DFT results

G0W0@r2SCAN, before the exciton run on cubic Sc₂Ti₂O₇ [Fd3̄m] finished: calculated G0W0 band gap without excitonic effects = 4.15 eV
G0W0 with the Bethe-Salpeter equation (from r2SCAN) run on MgAl2O4 spinel [Fd-3m] finished: calculated optical energy gap from BSE on top of G0W0 = 8.17 eV, G0W0-BSE energy of the first direct exciton = 8.17 eV, calculated binding energy of the exciton associated with the optical gap = 0.57 eV
r2SCAN meta-GGA run on monoclinic RbBaSiO₃(OH) [P2₁] finished: B0 = 61 GPa
r2SCAN meta-GGA run on tetragonal BaCd₄Ge₃ [P4/mmm], (110) face finished: work function φ = 3.50 eV
HSE06 hybrid DFT run on tetragonal ordered CdTe₀.₂₅Se₀.₂₅S₀.₅ [I4̄2m] finished: calculated band gap Eg = 1.59 eV
r2SCAN meta-GGA run on tetragonal V₃S [P4₂/nbc] finished: V/N = 12.4 Å³ per atom [experimental value: V3S (I-42m): volume = 12.86 Å³/atom (diffraction)]
diffusion Monte Carlo on cohesion (with LDA's fixed nodes, against r2SCAN+rVV10) run on orthorhombic SbAsSe₃ [Pnma] finished: cohesive energy correction ΔE_coh from diffusion quantum Monte Carlo = -0.23 eV per atom
r2SCAN+rVV10 run on Ca5Al9 [R-3m] finished: net magnetic moment μ = 0.00 μB/atom
r2SCAN meta-GGA run on monoclinic AgRhS₂ [P2₁/m] finished: reaction energy for loss of solid sulfur = 0.59 eV per S atom, relative mass loss Δm/m0 for the first S removal step = 5.8 %
r2SCAN meta-GGA run on LiNbO3-type MnSnO₃ finished: V/N = 11.7 Å³ per atom [experimental value: MnSnO3 (R-3): volume = 12.02 Å³/atom (diffraction)]
r2SCAN+U run on sarcopside-type Ni₃(PO₄)₂ [P2₁/c] (remark: the magnetic order is undecided) finished: largest atomic magnetic moment = 1.72 Bohr magnetons, μ0M = 0.17 T, energy by which FM order is favored over the best competing order = -5 meV per magnetic atom
r2SCAN meta-GGA run on cubic quadruple perovskite NdMn₇O₁₂ (remark: 4f moments left out) finished: net magnetic moment μ = 1.40 μB/atom
r2SCAN meta-GGA run on orthorhombic Sr₄Pd₃P [Pmm2] finished: formation enthalpy = -0.77 eV per atom
r2SCAN meta-GGA run on Ag2ZnGeTe4 [I-4], (101) surface finished: surface energy = 0.29 J/m2
r2SCAN meta-GGA run on orthorhombic CePd₂Sn₃ [Pbcm] finished: V/N = 22.7 Å³ per atom
r2SCAN+U run on trigonal Al₄V₂O₉ [P3̄c1] finished: formation enthalpy = -3.08 eV per atom
r2SCAN+U run on orthorhombic Cs₂VF₆ [Cmcm] finished: shear modulus = 13 GPa, tensile modulus = 32 GPa
r2SCAN meta-GGA run on tetragonal Li₂MgZrO₄ [I4̄m2] finished: D_calc = 4.05 g/cm3, decomposition energy ΔEd (compound minus competing phases) = 15 meV/atom, cohesive energy = 5.69 eV per atom
HSE06 hybrid DFT run on monoclinic Rb₂SiS₃ [C2/m] finished: calculated minimum direct band gap = 3.99 eV
r2SCAN+rVV10 run on anti-Ruddlesden-Popper Ca₄P₂O finished: shear modulus = 50 GPa, tensile modulus = 120 GPa
HSE06 hybrid DFT run on orthorhombic Li₃SrCuN₂ [Imma] finished: calculated minimum direct band gap = 1.33 eV, calculated Eg^SOC = 1.10 eV
r2SCAN meta-GGA run on hexagonal Ca₁₀Si₃O₁₂(SO₄)₃F₂ [P6̄] finished: calculated band gap Eg = 5.32 eV
r2SCAN meta-GGA run on cubic Th₂C [Fd3̄m] (remark: the magnetic order is undecided) finished: net magnetic moment μ = 0.19 μB/atom
DFT (PBEsol) run on orthorhombic Ti₃IrN [Cmcm] finished: formation enthalpy = -1.24 eV per atom
r2SCAN meta-GGA run on tetragonal Hf₂Ga [I4/mcm], (001) face finished: work function φ = 4.60 eV
diffusion Monte Carlo on cohesion (with LDA's fixed nodes) run on orthorhombic BaMgF₄ [Cmc2₁] finished: DMC atomization energy per atom = 5.17 eV per atom
r2SCAN meta-GGA run on cubic Fe₁₃Ga₃ [Pm3̄m] finished: D_calc = 8.06 g/cm3, decomposition energy ΔEd (compound minus competing phases) = 23 meV/atom, cohesive energy = 4.40 eV per atom, density of states at the Fermi energy = 0.63 per eV per atom
r2SCAN meta-GGA run on monoclinic Fe₃NiAs₄ [Pm] finished: B0 = 100 GPa
r2SCAN+rVV10 run on trigonal CuScS₂ [P3m1], (101̄2) face finished: surface energy = 0.72 J/m2
AFQMC on the volume (with the RPA's size correction) run on rhombohedral ScIn(BO₃)₂ [R3̄] finished: B0 (AFQMC) = 177.7 GPa, volume from auxiliary-field quantum Monte Carlo = 10.16 Å³ per atom, relative AFQMC correction to the equilibrium volume = -0.9 %
r2SCAN meta-GGA run on cubic Tm₂Sn₂O₇ [Fd3̄m] (remark: 4f moments left out) finished: net magnetic moment μ = 0.00 μB/atom
DD-r2SCANH with spin-orbit coupling run on monoclinic TeBr [C2/m] finished: minimum direct energy gap less the fundamental gap with the dielectric-dependent hybrid DD-r²SCANH = 0.15 eV